1. rhombohedral CrO3Sc [R3c, #161], (01-12) face: r2SCAN meta-GGA surface energy 1.54 J/m^2
2. ErFe4B [P6/mmm], (11-23) surface: r2SCAN meta-GGA surface energy 2.42 J/m^2
3. triclinic Ca2La2MgO12Ti3 [P1, #1]: r²SCAN+rVV10 average volume per atom 11.6 Å³/atom
4. tetragonal GeSc4Se3 [I4/mmm, #139]: r²SCAN, with independent particles k_film(365 nm) 1.63, real part of the film's complex refractive index at 365 nm 2.27
5. CdI2-type I2Mg: HSE06+D3 magnetic moment per atom 0.00 μB per atom
6. Mn2Fe5 [P-1]: r2SCAN meta-GGA calculated density 7.46 g/cm³, formation energy ΔE_cp relative to the most competing phases 112 meV/atom, cohesive energy E_c 4.14 eV per atom, electronic density of states at the Fermi level N(E_F) 0.72 per eV per atom
7. trigonal In2S4SeSr2 [P-3m1, #164]: HSE06+D3 calculated energy band gap 0.96 eV
8. orthorhombic Al2HfO5 [Cmcm, #63]: PBE0 enthalpy of formation -3.26 eV per atom
9. monoclinic S6SiSn2 [C2/c, #15]: r²SCAN+rVV10 magnetic moment per atom 0.00 μB per atom
10. A15 IrV3, (321) face: r2SCAN meta-GGA WF 4.18 eV
11. tetragonal Ca2F8KLa [P4/mmm, #123], (111) face: r2SCAN meta-GGA surface energy 0.40 J/m^2
12. monoclinic O11Rb2Sb4 [C2/m, #12]: HSE06 hybrid DFT average volume per atom 15.8 Å³/atom; vs experimental value: volume 15.59 Å³/atom (120 K, diffraction)
13. cubic Al4LaY [F-43m, #216]: r2SCAN meta-GGA enthalpy of formation -0.53 eV per atom
14. tetragonal Ga2Se5 [I4/m, #87], gap: HSE06, wavelength: 589, thickness: 500: an independent-particle absorption spectrum (r²SCAN+rVV10, shifted to HSE06's gap) calculated absorption onset relative to the band gap 0.07 eV, refractive index at a wavelength of 589 nm 3.76, optical anisotropy Δn (589 nm) 1.219
15. orthorhombic F4Li2V [Imma, #74]: r²SCAN+U shear modulus 27 GPa, tensile modulus 70 GPa
16. GeSiO4 [I-4]: at 0 K, r²SCAN maximum r_ij^S 1.72 pm/V, largest clamped electro-optic figure of merit n³r/ε with ε along the field 1.48 pm/V, constant-strain EO figure of merit n³r in the most favorable direction 6.3 pm/V
17. tetragonal Pd4Pt4Sn [I4/mmm, #139]: r²SCAN+rVV10 calculated energy band gap 0.00 eV
18. hexagonal AlLi4Sr [P6/mmm, #191]: r2SCAN meta-GGA r2SCAN superconducting coherence length in the clean limit 1098 nm, defect-free London length λ_L with the r2SCAN functional 57 nm, electron–phonon coupling constant times mean square phonon energy in r2SCAN 221 meV², logarithmic moment ω_log of the Eliashberg spectral function at the r2SCAN level 17.4 meV, clean-limit depairing current density 2.83 MA/cm²
19. Ca2GdO3 [P-3m1]: r²SCAN+rVV10 highest magnetic moment on any atom 6.95 μ_B, magnetization 0.00 T, magnitude of the spin polarization at the Fermi level 0.00 %, energy of the lowest non-ferromagnetic order relative to the ferromagnetic state -34 meV per magnetic atom
20. monoclinic RbS3SiTl [C2/m, #12]: r²SCAN+rVV10 CB to CB+1 separation ΔE at the CBM k-point 1.57 eV, minimum VB1–VB2 splitting over states near the VBM 0.19 eV, m_h* along the lightest direction 0.54 m_e, maximum eigenvalue of the hole effective-mass tensor 2.83 m_e, abs(E_v↑ − E_v↓) 0.00 eV, VB1–VB2 splitting at the VBM 0.36 eV
21. orthorhombic GaTi3Zn2 [Cmmm, #65], (100) face: r2SCAN meta-GGA surface energy 1.77 J/m^2
22. monoclinic LaO4V [P2_1/c, #14]: Slack's formula on r²SCAN's elastic constants κ_L (Slack, 300 K) 2.1 W m-1 K-1
23. trigonal MnS4Zn3 [P3m1, #156]: r²SCAN+rVV10 calculated density 3.98 g/cm³, formation energy ΔE_cp relative to the most competing phases 11 meV/atom, cohesive energy E_c 3.60 eV per atom
24. thortveitite-type In2O7Si2: r²SCAN+rVV10 calculated density 5.04 g/cm³, formation energy ΔE_cp relative to the most competing phases -27 meV/atom, cohesive energy E_c 5.70 eV per atom; vs experimental value: density 5112 kg/m³